Computed values

Cd5S3Se2 (Cm) by GGA-PBE -> volume 27 A^3/atom
Si2N2O (Cmc21), (110) surface, 18.8 Å film by LDA -> valence band maximum below the vacuum level 7.0 eV
niobium phosphide (P-6m2, #187), Cr replacing Nb, +1.5% equibiaxial strain parallel to (0001), Cr doping level 25% by GGA-PBE -> DOS within ~0.4 eV of EF 0.442 states/eV per atom
Mg2CdO3 (P2_1/m, #11) by SevenNet-l3i5+D3(BJ) (machine-learned potential) -> formation energy from the elements -2.2 eV/atom
CoNiSi2 (P21), (001) surface, 13.3 Å film by vdW-DF2 -> calculated band gap 0.0 eV
B33 ZrNi (Cmcm), (010) surface, 9.9 Å film by r²SCAN -> DOS within ~0.2 eV of EF 0.771 states/eV per atom
CdI2-type hafnium disulfide, two-dimensional crystal, 2-layer-thick film by rev-vdW-DF2 -> electron affinity (EA) 5.3 eV
Ti5C2N3 (R-3m, #166) by GFN1-xTB (tight binding) -> VRH shear modulus G 116.6 GPa, Young's modulus (Voigt–Reuss–Hill average) 302.5 GPa, C11 409.6 GPa, C12 170.3 GPa, C13 167.3 GPa, C33 412.1 GPa; vs experiment: TiC0.40N0.60 (rocksalt (B1), Fm-3m): shear modulus 200 GPa (ceramic, 300 K, surface Brillouin scattering), Young's modulus 473 GPa (ceramic, 296 K, surface Brillouin scattering)
rock-salt scandium phosphide (Fm-3m, #225), neutral missing P atom, 32-atom simulation cell by GGA-PBE -> mean outward displacement of first-shell atoms from the defect site 0.077 angstrom, largest host-atom relaxation distance 0.077 angstrom
CoCuAl (F-43m), (110) surface, 3.9 Å film by GGA-PBE -> work function φ 4.3 eV
Mg2Ag (I4/mmm), (001) surface, 15.1 Å film by WC (remark: doubtful: it includes the strain energy of another functional's geometry) -> γ_surf 0.8 J/m^2
In2AlAsSb2 (Imm2, #44), (010)-oriented surface, 13.2 Å thick by HSE06@PBE -> electron affinity (EA) 3.9 eV